First-principles data

barium manganese antimonide BaMnSb2 in I4/mmm, no. 139, -0.5% biaxial strain in the (001) plane
functional: PBE
net magnetization: 0.00 μ_B/atom

C14 TaMn2, -1% biaxial strain in the (10-10) plane
functional: PBEsol
remark: doubtful
net magnetization: 0.00 μ_B/atom

Ta4Co6RhCu in Cm
functional: PBEsol
net magnetization: 0.18 μ_B/atom

Fe8PtNi3 in P-3m1, -1.5% uniaxial strain along [0001]
functional: PBEsol
net magnetization: 1.91 μ_B/atom

PtFe3 intermetallic in R-3m, no. 166
functional: WC
net magnetization: 2.06 μ_B/atom
measured: Fe0.75Pt0.25 (Pm-3m): saturation moment per atom = 2.15 μB

FeCuBC in Amm2, no. 38
functional: PBEsol
remark: not the ground state
net magnetization: 0.27 μ_B/atom

CoCu intermetallic in P-6m2, no. 187, -1% uniaxial strain along [11-20]
functional: RPBE
net magnetization: 0.80 μ_B/atom

CoNi3 in R-3m, -1.5% uniaxial strain along [0001], other dimensions held
functional: PBEsol
net magnetization: 0.87 μ_B/atom
measured: unstrained CoNi3 (Fm-3m): saturation moment per atom = 0.9 μB (extrapolated to 0 K and infinite field, magnetic induction)

half-Heusler MnPtSn in F-43m, no. 216
functional: PBE
net magnetization: 1.19 μ_B/atom
measured: net moment = 1.14 μB/atom

Co5CdO8 in F-43m
functional: r2SCAN
net magnetization: 0.21 μ_B/atom

NiCoN2Cl2 in Amm2, no. 38
functional: LDA
remark: not the ground state
net magnetization: 0.08 μ_B/atom

CoSbO4 in I-4m2, no. 119, +1.6% biaxial strain in the (100) plane
functional: PBE
remark: doubtful
net magnetization: 0.17 μ_B/atom

strontium chromium oxide Sr5Cr5O14 in P-3m1, no. 164
functional: PBE+U
net magnetization: 0.00 μ_B/atom

lanthanum chromium germanide LaCrGe3 in P63/mmc, no. 194, spins alternating (0001) planes
functional: LDA
net magnetization: 0.00 μ_B/atom
measured: LaCrGe3 (hexagonal, P63/mmc): saturation moment per atom = 0.25 μB

Co3InN in Pm-3m
functional: HSE06
net magnetization: 0.64 μ_B/atom

PdNi9Al2 intermetallic in P4/mmm, no. 123, -2% biaxial strain in the (001) plane
functional: LDA
remark: doubtful
net magnetization: 0.20 μ_B/atom

titanium chromium nitride Ti5Cr2N7 in C2/m, no. 12, C2/m order with 38% unlike pairs
functional: r2SCAN
net magnetization: 0.26 μ_B/atom

Hf2MnCo intermetallic in I4/mmm, no. 139
functional: RPBE
net magnetization: 0.05 μ_B/atom

lithium manganese oxide LiMnO2 in P2/c, no. 13, +1.5% shear strain between [001] and [010]
functional: PBE+U
net magnetization: 0.00 μ_B/atom

C14 HfFe2 in P63/mmc, no. 194, on the lattice of TiFe2
functional: LDA
net magnetization: 0.34 μ_B/atom
measured: unstrained HfFe2 (Fd-3m): saturation moment per atom = 1.12 μB (4.2 K, saturation magnetization)

sodium strontium vanadium oxide NaSrV2O6 in P4/mmm, no. 123
functional: r2SCAN
net magnetization: 0.09 μ_B/atom

iron chromium gallium oxide FeCrGaO4 in Imma, no. 74
functional: r2SCAN
net magnetization: 0.14 μ_B/atom

MgFe3O2F6 in P21/c
functional: PBE+U
net magnetization: 0.00 μ_B/atom

kappa-Zr9Mo4Ni
functional: PBE
net magnetization: 0.00 μ_B/atom

Ba2CrOF6 in Cc
functional: PBE+U
net magnetization: 0.20 μ_B/atom

Ni3Fe intermetallic in Pmmn, no. 59, +3% biaxial strain in the (001) plane
functional: WC
net magnetization: 1.19 μ_B/atom
measured: unstrained Ni3Fe (Cu3Au type, Pm-3m): saturation moment per atom = 1.2 μB (ordered, approximate)

MnFeNi2 intermetallic in C2/m, no. 12, +2% uniaxial strain along [100], other dimensions held
functional: AM05
remark: not the ground state
net magnetization: 1.47 μ_B/atom

copper zinc oxide CuZn5O6 in P3m1, no. 156
functional: PBEsol
net magnetization: 0.03 μ_B/atom

thortveitite-type Mn2P2O7 in C2/m, no. 12, +1% biaxial strain in the (100) plane, other dimensions held
functional: PBE
net magnetization: 0.91 μ_B/atom

potassium sodium nickel fluoride KNaNiF4 in I4mm, no. 107, +2% uniaxial strain along [110]
functional: PW91
net magnetization: 0.29 μ_B/atom

strontium titanium chromium oxide Sr3Ti2CrO9 in Cmmm, no. 65
functional: PBE+U
net magnetization: 0.14 μ_B/atom

copper zinc oxide CuZn3O4 in C2/m, no. 12
functional: HSE06
net magnetization: 0.12 μ_B/atom